Computed values

Within HSE06, ordered Cd0.5Hg0.25Zn0.25Se in No. 38 is found to have a lattice constant a of 4.268 Å, a lattice constant b of 8.547 Å, a lattice constant c of 12.11 Å, a density of 6.067 g/cm³ and a mean distance to the nearest neighbour of 2.571 Å.
Within r²SCAN, TiMoGe in No. 62 ([010] axis strained uniaxially by -1%) is found to have a lattice constant a of 6.816 Å, a lattice constant b of 3.364 Å, a lattice constant c of 8.243 Å, a density of 7.608 g/cm³, a mean distance to the nearest neighbour of 2.564 Å and a shortest distance from Ge to its first shell of neighbours of 2.525 Å.
ordered ScIn2Te1.5S2.5 in No. 6 was studied in r2SCAN+D3(BJ), where its lattice constant a equals 6.944 Å, its lattice constant b equals 4.025 Å, its lattice constant c equals 14.28 Å, its density equals 4.685 g/cm³, its mean distance to the nearest neighbour equals 2.571 Å and its β of the conventional cell equals 104.0 °.
Within r²SCAN, FeRuAg2O8 in I-4 is found to have a lattice constant a of 5.057 Å, a lattice constant c of 11.45 Å, a density of 5.680 g/cm³ and a mean distance to the nearest neighbour of 1.813 Å.
AlGa2N3 in Cmc21 (-3% uniaxial strain along [001]) was studied in GGA-PBEsol, where its lattice constant a equals 9.533 Å, its lattice constant b equals 5.502 Å, its lattice constant c equals 4.973 Å, its density equals 5.309 g/cm³, its mean distance to the nearest neighbour equals 1.897 Å and its shortest distance from N to its first shell of neighbours equals 1.876 Å.
Within GGA-PBEsol, MnTe2 in Pnnm is found to have a lattice constant a of 5.429 Å, a lattice constant b of 6.349 Å, a lattice constant c of 3.691 Å, a density of 8.096 g/cm³ and a mean distance to the nearest neighbour of 2.537 Å. In the lab, MnTe2 (Pa-3) shows a density of 6.15 g/cm³ (from lattice constant).
Nb3Mo13 in No. 38 (ε_biax = -0.8% in the (001) plane) was studied in r²SCAN, where its lattice constant a equals 8.892 Å, its lattice constant b equals 6.307 Å, its lattice constant c equals 9.075 Å, its density equals 9.959 g/cm³, its mean distance to the nearest neighbour equals 2.715 Å and its shortest distance from Nb to its first shell of neighbours equals 2.728 Å.
Within HSE06+D3, C6H4N2O in P21/c (at 1 GPa) is found to have a lattice constant a of 7.686 Å, a lattice constant b of 5.881 Å, a lattice constant c of 11.27 Å, a density of 1.566 g/cm³, a mean distance to the nearest neighbour of 1.147 Å and a shortest distance from O to its first shell of neighbours of 1.284 Å. Experimentally, C6H4N2O (P21/c) has a = 7.874, b = 6.058, c = 11.628 Å (single crystal, 295 K, single-crystal X-ray diffraction, on the paper's own axes).
Within GGA-PBEsol, FeCo3Al2 in No. 123 ([001] axis strained uniaxially by -0.5%) is found to have a lattice constant a of 2.829 Å, a lattice constant c of 8.396 Å, a density of 7.083 g/cm³, a mean distance to the nearest neighbour of 2.429 Å, a shortest distance from Al to its first shell of neighbours of 2.449 Å and a longest distance from Al to its first shell of neighbours of 2.467 Å.
HfMoSn2S8 in No. 12 was studied in r²SCAN, where its lattice constant a equals 12.61 Å, its lattice constant b equals 7.415 Å, its lattice constant c equals 7.077 Å, its density equals 4.616 g/cm³, its mean distance to the nearest neighbour equals 2.484 Å and its β of the conventional cell equals 123.3 °.
Within r²SCAN, SrAg2SnS3Se in No. 1 is found to have a lattice constant a of 6.345 Å, a lattice constant b of 6.384 Å, a lattice constant c of 6.395 Å, a density of 4.991 g/cm³ and a mean distance to the nearest neighbour of 2.538 Å.
TiNi2Ga in No. 123 (ε_biax = -1.6% in the (001) plane) was studied in r²SCAN, where its lattice constant a equals 2.974 Å, its lattice constant c equals 5.688 Å, its density equals 7.758 g/cm³, its mean distance to the nearest neighbour equals 2.533 Å, its shortest distance from Ni to its first shell of neighbours equals 2.528 Å and its longest distance from Ni to its first shell of neighbours equals 2.974 Å.
post-perovskite CaPtO3 was studied in r²SCAN, where its lattice constant a equals 3.151 Å, its lattice constant b equals 9.911 Å, its lattice constant c equals 7.373 Å, its density equals 8.168 g/cm³, its mean distance to the nearest neighbour equals 2.087 Å and its shortest distance from O to its first shell of neighbours equals 2.019 Å. As measured, it has a = 3.126, b = 9.92, c = 7.351 Å (on the paper's own axes).
MnFe in No. 65 (ε_biax = -1.2% in the (010) plane) was studied in GGA-PBEsol (remark: doubtful), where its lattice constant a equals 3.426 Å, its lattice constant b equals 10.50 Å, its lattice constant c equals 3.431 Å, its density equals 8.941 g/cm³, its mean distance to the nearest neighbour equals 2.425 Å and its shortest distance from Mn to its first shell of neighbours equals 2.424 Å.
Within r2SCAN+D3(BJ), Hf2ZrSeTe5 in No. 156 is found to have a lattice constant a of 3.930 Å, a lattice constant c of 20.03 Å, a density of 7.221 g/cm³ and a mean distance to the nearest neighbour of 2.838 Å.
LaPtAu2 in No. 15 (under an applied pressure of 3 GPa) was studied in r²SCAN, where its lattice constant a equals 5.295 Å, its lattice constant b equals 13.64 Å, its lattice constant c equals 5.301 Å, its density equals 14.31 g/cm³, its mean distance to the nearest neighbour equals 2.800 Å and its shortest distance from Pt to its first shell of neighbours equals 2.727 Å.
Within r²SCAN, ordered InAs0.875Sb0.125 in No. 121 is found to have a lattice constant a of 6.170 Å, a lattice constant c of 24.63 Å, a density of 5.542 g/cm³ and a mean distance to the nearest neighbour of 2.658 Å.
Within rVV10, As2TeSeBr2 in Pm (Pm order with 62% unlike pairs) is found to have a lattice constant a of 6.344 Å, a lattice constant b of 3.969 Å, a lattice constant c of 7.155 Å, a density of 4.758 g/cm³ and a mean distance to the nearest neighbour of 2.601 Å.
Within HSE06+D3, C2H6N4Se2 in No. 14 is found to have a lattice constant a of 6.310 Å, a lattice constant b of 4.755 Å, a lattice constant c of 11.99 Å, a density of 2.525 g/cm³, a mean distance to the nearest neighbour of 1.181 Å and a β of the conventional cell of 116.8 °.
mercury(II) cyanamide (HgCN2) in No. 14 (under an applied pressure of 8 GPa) was studied in r2SCAN+rVV10, where its lattice constant a equals 5.427 Å, its lattice constant b equals 7.024 Å, its lattice constant c equals 5.902 Å, its density equals 7.825 g/cm³, its mean distance to the nearest neighbour equals 1.435 Å and its shortest distance from Hg to its first shell of neighbours equals 2.093 Å. Experiment gives HgCN2 (P21/c) a = 5.552 Å (diffraction by Liu et al., on the paper's own axes).
Within r²SCAN, SnSi5 in No. 156 is found to have a lattice constant a of 3.956 Å, a lattice constant c of 19.73 Å, a density of 3.219 g/cm³ and a mean distance to the nearest neighbour of 2.407 Å.
Within r²SCAN, SrMgSn2Se4 in No. 65 (ε_biax = +3% in the (100) plane) is found to have a lattice constant a of 8.264 Å, a lattice constant b of 12.26 Å, a lattice constant c of 4.337 Å, a density of 5.029 g/cm³, a mean distance to the nearest neighbour of 2.947 Å and a shortest distance from Sn to its first shell of neighbours of 2.999 Å.
Ta5W3 in No. 123 was studied in r²SCAN, where its lattice constant a equals 3.248 Å, its lattice constant c equals 13.03 Å, its density equals 17.59 g/cm³, its mean distance to the nearest neighbour equals 2.783 Å, its shortest distance from Ta to its first shell of neighbours equals 2.772 Å and its longest distance from Ta to its first shell of neighbours equals 3.337 Å.
Within GGA-PBEsol, Fe2PdPtTe8 in No. 12 (ε_biax = +2% in the (001) plane) is found to have a lattice constant a of 10.81 Å, a lattice constant b of 7.884 Å, a lattice constant c of 8.615 Å, a density of 8.343 g/cm³, a mean distance to the nearest neighbour of 2.582 Å and a longest distance from Te to its first shell of neighbours of 2.730 Å.
Within r²SCAN, VNbTaO6 in P42nm (spins ferromagnetic) is found to have a lattice constant a of 4.774 Å, a lattice constant c of 9.090 Å, a density of 6.745 g/cm³ and a mean distance to the nearest neighbour of 1.996 Å.
tritin tetroxide (Sn3O4) in No. 14 was studied in rVV10, where its lattice constant a equals 8.302 Å, its lattice constant b equals 4.963 Å, its lattice constant c equals 5.874 Å, its density equals 5.788 g/cm³, its mean distance to the nearest neighbour equals 2.109 Å and its β of the conventional cell equals 95.04 °.
Within GGA-PBEsol, Fe6Cu3PdNi2 in No. 123 (ε_biax = -1.5% in the (001) plane) is found to have a lattice constant a of 2.490 Å, a lattice constant c of 21.95 Å, a density of 9.143 g/cm³, a mean distance to the nearest neighbour of 2.484 Å, a shortest distance from Ni to its first shell of neighbours of 2.479 Å and a longest distance from Ni to its first shell of neighbours of 2.490 Å.
In2AlSe4 in No. 82 (ε_biax = -0.75% in the (001) plane) was studied in r²SCAN, where its lattice constant a equals 6.090 Å, its lattice constant c equals 11.04 Å, its density equals 4.645 g/cm³, its mean distance to the nearest neighbour equals 2.488 Å, its shortest distance from In to its first shell of neighbours equals 2.609 Å and its longest distance from In to its first shell of neighbours equals 2.820 Å.
Mo3Al2C in P4132 (-1.6% uniaxial strain along [111]) was studied in r²SCAN, where its lattice constant a equals 6.842 Å, its density equals 7.338 g/cm³, its mean distance to the nearest neighbour equals 2.276 Å, its shortest distance from Al to its first shell of neighbours equals 2.536 Å and its mean transverse strain equals 0.478 %. Measurements on unstrained Mo3Al2C (β-Mn type, cubic, P4332) find a = 6.865 Å (nominal composition).
Cd2HgZnS4 in Cm was studied in HSE06, where its lattice constant a equals 13.57 Å, its lattice constant b equals 4.076 Å, its lattice constant c equals 7.092 Å, its density equals 5.320 g/cm³, its mean distance to the nearest neighbour equals 2.450 Å and its β of the conventional cell equals 99.82 °.
ordered FrZn0.5Cd0.5As in No. 187 (ε_biax = +0.5% in the (0001) plane) was studied in r²SCAN, where its lattice constant a equals 4.464 Å, its lattice constant c equals 12.03 Å, its density equals 6.189 g/cm³, its mean distance to the nearest neighbour equals 3.029 Å, its shortest distance from Fr to its first shell of neighbours equals 3.932 Å and its longest distance from Fr to its first shell of neighbours equals 4.464 Å.
C34H42N6NiS4 in No. 2 (under an applied pressure of 3 GPa) was studied in r2SCAN+D3(BJ), where its lattice constant a equals 6.198 Å, its lattice constant c equals 15.81 Å, its density equals 1.639 g/cm³, its mean distance to the nearest neighbour equals 1.161 Å, its shortest distance from C to its first shell of neighbours equals 1.077 Å and its longest distance from C to its first shell of neighbours equals 1.459 Å.